Computed values

[HSEsol] Sr2CdTeO6 in P21/c: theoretical band gap E_g = 3.7 eV [measured: band gap 3.8 eV (powder, diffuse reflectance)]